DFT results

Calculations on NaSnAs in P63mc with r2SCAN+D3(BJ) yield a mass density of 4.520 g cm⁻³, a mean nearest-neighbor separation of 2.794 Å, an a of 4.009 Å, a c-axis lattice parameter of 11.44 Å and an average of the 3 shortest interatomic distances from the As site of 2.691 Å. In the lab, it shows a = 4.015, c = 11.766 Å (single crystal, 300 K, single-crystal X-ray diffraction). Calculations on CdZn₅Te₆ in R3m with DFT-r2SCAN yield a mass density of 5.627 g cm⁻³, a mean nearest-neighbor separation of 2.659 Å, an a of 4.367 Å, a c-axis lattice parameter of 64.60 Å and an average of the 4 shortest interatomic distances from the Te site of 2.682 Å. With DFT-r2SCAN, we obtain for LuFeO₃ in R3̄c a mass density of 8.313 g cm⁻³, a mean nearest-neighbor separation of 2.028 Å, an a of 5.464 Å, a c-axis lattice parameter of 12.92 Å and an avg. distance from Lu to its 9 NNs of 2.537 Å. In experiments on LuFeO3 (Pnma), the density is 8.46 g/cm³ (single crystal, X-ray density, X-ray diffraction). With DFT-r2SCAN, we obtain for Ta₂NbC₂Si in I4mm a mass density of 9.954 g cm⁻³, a mean nearest-neighbor separation of 2.262 Å, an a of 3.082 Å, a c-axis lattice parameter of 17.80 Å and an average of the 5 shortest interatomic distances from the Nb site of 2.196 Å. With DFT-PBEsol, we obtain for MnAu₄ in C2/m (remark: not the ground state) a mass density of 17.01 g cm⁻³, a mean nearest-neighbor separation of 2.812 Å, an a of 9.122 Å, a lattice parameter b of 3.943 Å, a c-axis lattice parameter of 6.460 Å and a conventional unit cell angle β of 134.9 °. In the lab, MnAu4 (ordered tetragonal, I4/m) shows a density of 16.7 g/cm³. With DFT-HSE06, we obtain for Ba₂ZrSnO₆ in Fm3̄m a mass density of 6.725 g cm⁻³, a mean nearest-neighbor separation of 2.243 Å, an a of 8.308 Å, an avg. distance from Zr to its 6 NNs of 2.087 Å and an avg. distance from Sn to its 6 NNs of 2.067 Å. Calculations on zinc-blende AlAs in F-43m (+1.5% biaxial strain in the (110) plane) with DFT-r2SCAN yield a mass density of 3.618 g cm⁻³, a mean nearest-neighbor separation of 2.468 Å, a shortest center-to-vertex distance in the Al coordination polyhedron of 2.468 Å, a longest Al–X distance (X = first-shell neighbor) of 2.486 Å and a perpendicular strain ε_⊥ along the (110) normal of -0.807 %. When unstrained AlAs (cubic, F-43m) is measured, the density is 3.76 g/cm³ (300 K). Calculations on AuTaF₆ in P4₂/mcm with DFT-r2SCAN yield a mass density of 6.766 g cm⁻³, a mean nearest-neighbor separation of 1.975 Å, an a of 5.048 Å, a c-axis lattice parameter of 9.477 Å and an average of the 4 shortest interatomic distances from the Au site of 2.440 Å. With DFT-PBEsol, we obtain for NaLiH2 in P4/mmm a mass density of 1.192 g cm⁻³, a mean nearest-neighbor separation of 2.227 Å, an avg. distance from Li to its 6 NNs of 2.233 Å and an avg. distance from Na to its 6 NNs of 2.233 Å. Calculations on InGa₃NAs₃ in Amm2 with DFT-r2SCAN yield a mass density of 5.562 g cm⁻³, a mean nearest-neighbor separation of 2.286 Å, an a of 3.893 Å, a lattice parameter b of 7.822 Å, a c-axis lattice parameter of 11.03 Å and an average of the 4 shortest interatomic distances from the N site of 2.156 Å. With DFT-r2SCAN, we obtain for Y2ScNa3O6 in C2/m a mass density of 4.104 g cm⁻³, a mean nearest-neighbor separation of 2.247 Å, an a of 5.753 Å, a lattice parameter b of 9.974 Å, a c-axis lattice parameter of 5.790 Å and a conventional unit cell angle β of 109.2 °. With DFT-PBEsol, we obtain for TiSiC₂ in P6₃mc a mass density of 3.591 g cm⁻³, a mean nearest-neighbor separation of 1.913 Å, an a of 3.221 Å, a c-axis lattice parameter of 10.29 Å and an average of the 4 shortest interatomic distances from the Ti site of 2.002 Å. Calculations on Mg₇S₂Se₃Te₂ in R3m with DFT-r2SCAN yield a mass density of 3.170 g cm⁻³, a mean nearest-neighbor separation of 2.555 Å, an a of 4.244 Å, a c-axis lattice parameter of 73.16 Å and an average of the 4 shortest interatomic distances from the Mg site of 2.608 Å. With DFT-r2SCAN, we obtain for Li₂AlGaS₃Se in P1 a mass density of 2.867 g cm⁻³, a mean nearest-neighbor separation of 2.323 Å, an a of 5.619 Å, a lattice parameter b of 5.683 Å, a c-axis lattice parameter of 6.514 Å and an avg. distance from Ga to its 4 NNs of 2.316 Å. Calculations on YZnNiGe₂ in I4̄m2 with DFT-r2SCAN yield a mass density of 7.100 g cm⁻³, a mean nearest-neighbor separation of 2.561 Å, an a of 4.016 Å, a c-axis lattice parameter of 10.39 Å and an average of the 4 shortest interatomic distances from the Zn site of 2.428 Å. Calculations on GaP (gallium phosphide) in I4mm with DFT-r2SCAN yield a mass density of 4.659 g cm⁻³, a mean nearest-neighbor separation of 2.373 Å, an a of 3.432 Å, a c-axis lattice parameter of 6.096 Å and an average of the 5 shortest interatomic distances from the Ga site of 2.489 Å. As measured, GaP (zincblende, F-43m) has a density of 4.14 g/cm³ (300 K). Calculations on ordered Ba₀.₅Ca₀.₅F₂ in Cmcm with DFT-r2SCAN yield a mass density of 3.760 g cm⁻³, a mean nearest-neighbor separation of 2.299 Å, an a of 4.410 Å, a lattice parameter b of 16.85 Å, a c-axis lattice parameter of 6.025 Å and an average of the 6 shortest interatomic distances from the Ca site of 2.233 Å. With DFT-r2SCAN, we obtain for LaPt₂ZnSi₂ in P3̄m1 a mass density of 9.920 g cm⁻³, a mean nearest-neighbor separation of 2.614 Å, an a of 4.207 Å, a c-axis lattice parameter of 7.105 Å and an average of the 12 shortest interatomic distances from the Zn site of 2.771 Å. With DFT-r2SCAN, we obtain for Ni2In2Ge in P-3m1 a mass density of 8.565 g cm⁻³, a mean nearest-neighbor separation of 2.558 Å, an a of 4.164 Å, a c-axis lattice parameter of 5.418 Å and an average of the 8 shortest interatomic distances from the In site of 2.765 Å. Calculations on BaMgTeSe in Pm with DFT-r2SCAN yield a mass density of 4.862 g cm⁻³, a mean nearest-neighbor separation of 2.928 Å, an a of 7.787 Å, a lattice parameter b of 4.282 Å, a c-axis lattice parameter of 7.868 Å and a conventional unit cell angle β of 106.5 °. With DFT-PBEsol, we obtain for LuFe₂Si₂ in I4/mmm a mass density of 8.129 g cm⁻³, a mean nearest-neighbor separation of 2.385 Å, an a of 3.866 Å, a c-axis lattice parameter of 9.369 Å and an average of the 18 shortest interatomic distances from the Lu site of 3.066 Å. Experimentally, it has a = 3.875, c = 9.869 Å (powder X-ray diffraction). Calculations on LuIn₂Te₂S₂ in Cm with DFT-r2SCAN yield a mass density of 6.127 g cm⁻³, a mean nearest-neighbor separation of 2.756 Å, an a of 13.58 Å, a lattice parameter b of 4.058 Å, a c-axis lattice parameter of 7.214 Å and a conventional unit cell angle β of 99.12 °. With DFT-PBEsol, we obtain for ordered In₀.₇₅Al₀.₂₅Sb in I4̄2m a mass density of 5.369 g cm⁻³, a mean nearest-neighbor separation of 2.732 Å, an a of 6.429 Å, a c-axis lattice parameter of 12.85 Å and an average of the 4 shortest interatomic distances from the Sb site of 2.784 Å. With DFT-r2SCAN, we obtain for V₄SnB₂Se in P6̄m2 a mass density of 6.645 g cm⁻³, a mean nearest-neighbor separation of 2.260 Å, an a of 3.185 Å, a c-axis lattice parameter of 12.04 Å and an average of the 6 shortest interatomic distances from the B site of 2.126 Å. With DFT-r2SCAN, we obtain for ordered FeSn₀.₅Si₁.₅ in I4mm a mass density of 6.093 g cm⁻³, a mean nearest-neighbor separation of 2.389 Å, an a of 4.014 Å, a c-axis lattice parameter of 10.64 Å, an avg. distance from Si to its 5 NNs of 2.425 Å and an avg. distance from Sn to its 5 NNs of 2.587 Å. Calculations on Sc₃AlPb in Pm3̄m with DFT-PBEsol yield a mass density of 4.739 g cm⁻³, a mean nearest-neighbor separation of 2.738 Å, an a of 5.057 Å and an average of the 6 shortest interatomic distances from the Al site of 2.528 Å. Calculations on Ti₆Se₅O in P6̄2m with DFT-r2SCAN yield a mass density of 6.066 g cm⁻³, a mean nearest-neighbor separation of 2.465 Å, an a of 5.784 Å, a c-axis lattice parameter of 6.596 Å, an avg. distance from O to its 6 NNs of 2.390 Å and an avg. distance from Se to its 6 NNs of 2.570 Å. Calculations on ZnNi₅V₄O₁₆ in C2/m with DFT-HSE06 yield a mass density of 4.856 g cm⁻³, a mean nearest-neighbor separation of 1.779 Å, an a of 11.38 Å, a lattice parameter b of 5.972 Å, a c-axis lattice parameter of 8.236 Å and a conventional unit cell angle β of 90.00 °. Calculations on Zr4N2TeSe in P-6m2 with DFT-r2SCAN yield a mass density of 7.375 g cm⁻³, a mean nearest-neighbor separation of 2.453 Å, an a of 3.512 Å, a c-axis lattice parameter of 12.63 Å and an average of the 6 shortest interatomic distances from the N site of 2.311 Å. With DFT-r2SCAN, we obtain for Ca₄Se₂BrCl₃ in Cm a mass density of 2.933 g cm⁻³, a mean nearest-neighbor separation of 2.808 Å, an a of 20.23 Å, a lattice parameter b of 4.178 Å, a c-axis lattice parameter of 7.236 Å and a conventional unit cell angle β of 110.9 °. Calculations on Co₃IrGe₄ in Pm with DFT-r2SCAN yield a mass density of 10.16 g cm⁻³, a mean nearest-neighbor separation of 2.357 Å, an a of 5.460 Å, a lattice parameter b of 3.173 Å, a c-axis lattice parameter of 6.220 Å and a conventional unit cell angle β of 90.47 °. Calculations on ZnGa₂Se₄ (zinc gallium selenide) in P4̄2m with DFT-PBEsol yield a mass density of 5.283 g cm⁻³, a mean nearest-neighbor separation of 2.431 Å, an a of 5.428 Å, a c-axis lattice parameter of 5.554 Å and an average of the 4 shortest interatomic distances from the Zn site of 2.443 Å. Experimentally, ZnGa2Se4 (tetragonal) has a density of 5.215 g/cm³ (calculated from X-ray cell).